formula, symmetry, case, lab value, functional, remark, result
CeIrCoO6, P312, -, -, HSE06, -, total magnetic moment per atom 0.22 μB/atom
CaNi3In2, P6/mmm, -, -, LDA, -, formation energy -0.20 eV/atom
MgPb3Sn2S6, P3m1, -, -, r2SCANh, -, calculated energy gap 0.48 eV
Co4N, Pm-3m, "biaxial ε_∥ = +0.8%, (001) plane", "Co4N (Pm-3m): ordered moment = 1.75 μB (film, for Co, 17 K, polarised neutron reflectivity at 0.5 T)", r2SCAN+rVV10, -, DOS near E_F (about ±0.2 eV) 0.967 states/eV per atom; DOS spin polarization near E_F -79.62 %; maximum local spin moment 2.103 μB; strain-induced change in total energy 1.877 meV atom⁻¹; mean in-plane stress (negative in compression) 3.749 GPa
Cs4BeAs2, R-3m, -, -, HSE06, -, Debye temperature Θ_D from the average sound velocity 119.8 K
Hf4N, Pm-3m, -, -, PBEsol+SOC, without LO-TO splitting, top zone-centre optical mode 506 cm⁻¹
CaLu3, P-6m2, -, -, AM05, -, average volume per atom 30.3 Å^3/atom
Al4AsBi3, R3m, -, -, HSE06, -, average volume per atom 29.6 Å^3/atom
Mn2Pd3Cu, P4/mmm, -, -, PBEsol, -, total magnetic moment per atom 0.00 μB/atom
CdGeNa2Se4, I-4, -, -, PBEsol, -, elastic modulus C33 20.86 GPa; elastic modulus C44 12.43 GPa; Voigt-Reuss-Hill Poisson ratio ν_VRH 0.391; longitudinal acoustic velocity (polycrystalline average) 2.803 km/s; isotropic aggregate V_S 1.186 km/s; Debye temperature Θ_D from the average sound velocity 131.3 K
Ag3Cu5, Cmmm, -, -, PET-MAD-S 1.6 (machine-learned potential), -, formation energy 0.11 eV/atom
YAu2Al2, I4/mmm, -, -, PET-MAD-S 1.6 (machine-learned potential), -, formation energy -0.77 eV/atom